How well do first-principles methods describe PtPb4 (P4/nbm)?

Volume: calculated: PBEsol 26.53 Å³/atom; MACE-MPA-0 (machine-learned potential) 28.39 Å³/atom; PET-OMat-S (machine-learned potential) 28.77 Å³/atom; PET-OMAD-S (machine-learned potential) 26.87 Å³/atom; PBE 28.48 Å³/atom; r2SCAN 27.57 Å³/atom; r2SCAN+rVV10 26.91 Å³/atom; PET-MAD-S 1.6 (machine-learned potential) 27.93 Å³/atom; SevenNet-0 (machine-learned potential) 28.73 Å³/atom | lab: 26.55 Å³/atom (diffraction)
Lattice constant c: calculated: PBEsol 5.886 Å | lab: 6.009 Å (X-ray diffraction); 5.97 Å (D1d); 5.978 Å (diffraction)
Lattice constant a: calculated: PBEsol 6.714 Å | lab: 6.664 Å (diffraction); 6.66 Å; 6.666 Å (powder X-ray diffraction)
Band gap: calculated: r2SCAN+SOC 0.00 eV; PW91 0.00 eV; PBE 0.00 eV; SCAN 0.00 eV; LAK 0.00 eV; r2SCAN+rVV10 0.00 eV; r2SCAN 0.00 eV; PBEsol 0.00 eV | lab: 0 eV (a metal, no gap)
Superconducting temperature: calculated: isotropic Eliashberg theory in r2SCAN 3.5 K; anisotropic Eliashberg theory in r2SCAN 3.5 K | lab: 2.8 K (tetragonal, related to C16); 2.7 K (roughly)